Crystal  Space group  System  Method  Remark  Result  experiment
anti-ReO3-type Na3N  -  -  r²SCAN+rVV10  -  majority-minus-minority spin polarisation of the current 0.0 %; root mean square Fermi velocity 1.86 10⁵ m/s; lowest plasma frequency ωp along any direction 0.56 eV; product of bulk resistivity and electron mean free path 421.8 10⁻¹⁶ Ω m²; ρλ figure of merit along the optimum axis 421.8 10⁻¹⁶ Ω m²; (ρλ)_max (worst axis) 421.8 10⁻¹⁶ Ω m²  -
NdScO3  Pnma  -  DFT-r2SCAN  -  static dielectric constant ε0 23.9  static permittivity = 27 (perovskite, polycrystal)
hexagonal Mo1 Tc1 Te2  P-6  -  r²SCAN+rVV10  -  V/N 26.6 A^3/atom  -
rhombohedral Os3 Ru1 Si4  R3  gap: HSE06, wavelength: 589, thickness: 500  r²SCAN with independent particles and HSE06's gap, at 589 nm  -  refractive index at a wavelength of 589 nm 4.62; birefringence Δn at 589 nm 0.020  -
orthorhombic Rb2 Se4 W1  Pnma  -  r²SCAN+rVV10  without LO-TO splitting  top zone-centre optical mode 330 1/cm  -
MoO3·H2O  Cmc21  -  r²SCAN+rVV10  -  static dielectric constant ε0 53.9  -
orthorhombic As1 P1 Zn1  I2_12_12_1  -  DFT-HSE06  -  heat of formation -0.18 eV per atom  -
Li5OBr3  Immm  -  an optimally tuned hybrid (PBE-based)  -  short-range HFX fraction αSR (tuned) 33.7 %; position variance ⟨r²⟩ − ⟨r⟩² of the tuning Wannier function 0.99 Å²  -
trigonal Ir1 Te2  P-3m1  -  r²SCAN+rVV10, from the optical spectrum  -  ωp,intra 5.02 eV  plasma energy = 4.84 eV (roughly, in the basal plane, at 300 K, by optical reflectance, on a single crystal)
monoclinic Ga1 O8 Sn2 Ta1  P2  -  DFT-r2SCAN  -  density 7.57 g/cc; energy above the convex hull of competing phases 33 meV/atom; cohesive energy (E_coh) 5.58 eV per atom  -
monoclinic Cl1 In1 S3 Zr1  P2_1/m  -  DFT-r2SCAN  -  heat of formation -1.39 eV per atom  -
hexagonal Al1 Pt1  P-6m2  -  DFT-PBE  -  net magnetic moment μ 0.00 μ_B/atom  -
tetragonal Cd2 Hg7 Se1  I-4m2  -  the learned potential PET-MAD, at its own relaxed structure and not DFT's  -  MLIP equilibrium volume V0 25.78 A^3/atom; formation energy after relaxation with a machine-learned potential only -0.084 eV per atom; energy above hull after MLIP-only relaxation 70 meV/atom  -
monoclinic ordered Li2GeI3.5Br0.5  Pm  spin-unpolarized  DFT-r2SCAN  -  heat of formation -0.93 eV per atom  -
ScZr  C2/m  -  PBEsol, fully quasi-harmonic  -  fully quasi-harmonic average linear thermal expansivity at 300 K using the PBEsol functional 7.1 ppm/K  -
orthorhombic Ag5 Cl2 P1 S4  Amm2  -  DFT-r2SCAN  -  density 4.94 g/cc; energy above the convex hull of competing phases -10 meV/atom; cohesive energy (E_coh) 3.08 eV per atom  -